Simulation summary

Q: What does r²SCAN give for orthorhombic Zn2RhTi in #59?
A: The rigidity modulus is 62.9 GPa, the Young's modulus E is 166 GPa, the Poisson coefficient is 0.32, the theoretical density is 8.27 g/cm³, the bulk modulus of elasticity is 154 GPa and the universal anisotropy is 0.35.

Task: estimate the r²SCAN+rVV10 result for triclinic AsTe in #2.
Answer: rigidity modulus 9.6 GPa, Young's modulus E 24.5 GPa, Poisson coefficient 0.27, theoretical density 5.39 g/cm³, bulk modulus of elasticity 15.4 GPa and universal anisotropy 3.2

Q: What does r²SCAN+rVV10 give for K3TaS4 in Pnma?
A: The rigidity modulus is 9.6 GPa, the Young's modulus E is 25.1 GPa, the Poisson coefficient is 0.31, the theoretical density is 3.09 g/cm³, the bulk modulus of elasticity is 21.4 GPa and the universal anisotropy is 0.21.

Q: What does r²SCAN give for hexagonal Ga3Ir2Sc3 in #189?
A: The rigidity modulus is 32.8 GPa, the Young's modulus E is 89.1 GPa, the Poisson coefficient is 0.36, the theoretical density is 8.48 g/cm³, the bulk modulus of elasticity is 99.7 GPa and the universal anisotropy is 4.7.

Task: estimate the r²SCAN result for tetragonal In2RhNi in #123.
Answer: rigidity modulus 43.9 GPa, Young's modulus E 120 GPa, Poisson coefficient 0.37, theoretical density 10.3 g/cm³, bulk modulus of elasticity 153 GPa and universal anisotropy 2.8

Task: estimate the r²SCAN+U result for triclinic Ni4Mo4O19 in #1.
Answer: rigidity modulus 25.1 GPa, Young's modulus E 64.7 GPa, Poisson coefficient 0.29, theoretical density 3.76 g/cm³, bulk modulus of elasticity 48.6 GPa and universal anisotropy 1.6

Q: What does r²SCAN+rVV10 give for triclinic C20H16Cd2N10O16 in #2?
A: The rigidity modulus is 11.3 GPa, the Young's modulus E is 29.3 GPa, the Poisson coefficient is 0.30, the theoretical density is 2.34 g/cm³, the bulk modulus of elasticity is 20.3 GPa and the universal anisotropy is 4.5.

Measurements on SnB4O7 (Pmn21) find a density of 4.44 g/cm³ (β, calculated from X-ray cell).
Q: What does r²SCAN give for beta-tin tetraborate?
A: The rigidity modulus is 126 GPa, the Young's modulus E is 293 GPa, the Poisson coefficient is 0.17, the theoretical density is 4.44 g/cm³, the bulk modulus of elasticity is 146 GPa and the universal anisotropy is 0.08.

Task: estimate the r²SCAN result for Ti4SnON2 in P-6m2.
Answer: rigidity modulus 104 GPa, Young's modulus E 264 GPa, Poisson coefficient 0.27, theoretical density 6.12 g/cm³, bulk modulus of elasticity 191 GPa and universal anisotropy 0.01

Q: What does r²SCAN give for orthorhombic Ni3Mg2Si2 in #51?
A: The rigidity modulus is 59.3 GPa, the Young's modulus E is 146 GPa, the Poisson coefficient is 0.23, the theoretical density is 4.72 g/cm³, the bulk modulus of elasticity is 88.0 GPa and the universal anisotropy is 0.48.

As measured, PbAl2O4 (P21) has a density of 5640 kg/m³.
Task: estimate the r²SCAN result for PbAl2O4 in Ama2.
Answer: rigidity modulus 41.3 GPa, Young's modulus E 105 GPa, Poisson coefficient 0.27, theoretical density 5.42 g/cm³, bulk modulus of elasticity 74.3 GPa and universal anisotropy 0.30

Q: What does r²SCAN give for Sc6Mg5Zn in Cmmm?
A: The rigidity modulus is 31.1 GPa, the Young's modulus E is 78.5 GPa, the Poisson coefficient is 0.26, the theoretical density is 2.82 g/cm³, the bulk modulus of elasticity is 54.8 GPa and the universal anisotropy is 4.3.

Task: estimate the r²SCAN+rVV10 result for tetragonal ZrLa4As5 in #79.
Answer: rigidity modulus 47.7 GPa, Young's modulus E 119 GPa, Poisson coefficient 0.24, theoretical density 6.24 g/cm³, bulk modulus of elasticity 77.1 GPa and universal anisotropy 0.91

In experiments on Mg2FeH6 (Fm-3m), the density is 2.72 g/cm³ and the bulk modulus is 75.4 GPa (powder, high-pressure synchrotron X-ray diffraction).
Q: What does r²SCAN give for cubic magnesium iron hydride in #225?
A: The rigidity modulus is 67.0 GPa, the Young's modulus E is 159 GPa, the Poisson coefficient is 0.19, the theoretical density is 2.85 g/cm³, the bulk modulus of elasticity is 85.1 GPa and the universal anisotropy is 0.02.

When CsF (Fm-3m) is measured, the shear modulus is 9.61 GPa (NaCl structure, polycrystal, 298 K, Voigt-Reuss-Hill average of single-crystal constants, from single-crystal elastic constants), the Young's modulus is 25.41 GPa (NaCl structure, polycrystal, 298 K, Voigt-Reuss-Hill average of single-crystal constants, from single-crystal elastic constants), the Poisson's ratio is 0.323 (NaCl structure, polycrystal, 298 K, Voigt-Reuss-Hill average of single-crystal constants, from single-crystal elastic constants), the density is 4.64 g/cm³ (single crystal) and the bulk modulus is 25 GPa (295 K, average of room-temperature measurements in Landolt-Börnstein).
Q: What does r²SCAN give for NaCl-type cesium fluoride?
A: The rigidity modulus is 10.7 GPa, the Young's modulus E is 28.2 GPa, the Poisson coefficient is 0.32, the theoretical density is 4.64 g/cm³, the bulk modulus of elasticity is 25.9 GPa and the universal anisotropy is 1.2.

Experiment gives HoNi2B2C (I4/mmm) a bulk modulus of 199 GPa (298 K, compression under pressure).
Task: estimate the r²SCAN result for tetragonal holmium nickel borocarbide in #139.
Answer: rigidity modulus 82.4 GPa, Young's modulus E 217 GPa, Poisson coefficient 0.32, theoretical density 8.23 g/cm³, bulk modulus of elasticity 199 GPa and universal anisotropy 0.46

Task: estimate the r²SCAN result for W2NiRu in P4/mmm.
Answer: rigidity modulus 132 GPa, Young's modulus E 346 GPa, Poisson coefficient 0.31, theoretical density 15.8 g/cm³, bulk modulus of elasticity 305 GPa and universal anisotropy 2.0

Q: What does r²SCAN give for cubic ZnNb6Ta in #200?
A: The rigidity modulus is 54.5 GPa, the Young's modulus E is 148 GPa, the Poisson coefficient is 0.36, the theoretical density is 9.41 g/cm³, the bulk modulus of elasticity is 174 GPa and the universal anisotropy is 0.00.

Q: What does r²SCAN give for monoclinic In5Ir2Y4 in #10?
A: The rigidity modulus is 33.0 GPa, the Young's modulus E is 85.6 GPa, the Poisson coefficient is 0.30, the theoretical density is 8.16 g/cm³, the bulk modulus of elasticity is 69.6 GPa and the universal anisotropy is 0.55.

Task: estimate the r²SCAN result for Ti6O in Cmmm.
Answer: rigidity modulus 88.5 GPa, Young's modulus E 218 GPa, Poisson coefficient 0.23, theoretical density 4.81 g/cm³, bulk modulus of elasticity 133 GPa and universal anisotropy 0.14

Task: estimate the r²SCAN result for hexagonal InHo2 in #194.
Answer: rigidity modulus 31.3 GPa, Young's modulus E 79.8 GPa, Poisson coefficient 0.28, theoretical density 8.98 g/cm³, bulk modulus of elasticity 59.2 GPa and universal anisotropy 0.61

Q: What does r²SCAN give for cubic Eu3RbF10 in #225?
A: The rigidity modulus is 40.5 GPa, the Young's modulus E is 105 GPa, the Poisson coefficient is 0.30, the theoretical density is 5.84 g/cm³, the bulk modulus of elasticity is 87.3 GPa and the universal anisotropy is 0.03.

Task: estimate the r²SCAN result for rhombohedral SrHf4As6O24 in #148.
Answer: rigidity modulus 39.2 GPa, Young's modulus E 93.5 GPa, Poisson coefficient 0.19, theoretical density 4.92 g/cm³, bulk modulus of elasticity 46.9 GPa and universal anisotropy 0.94

Measurements on Mo3Si (Pm-3n) find a Young's modulus of 304.11 GPa and a density of 8.97 g/cm³ (cubic, theoretical density).
Task: estimate the r²SCAN result for Cr3Si-type trimolybdenum silicide.
Answer: rigidity modulus 140 GPa, Young's modulus E 357 GPa, Poisson coefficient 0.28, theoretical density 9.00 g/cm³, bulk modulus of elasticity 265 GPa and universal anisotropy 0.17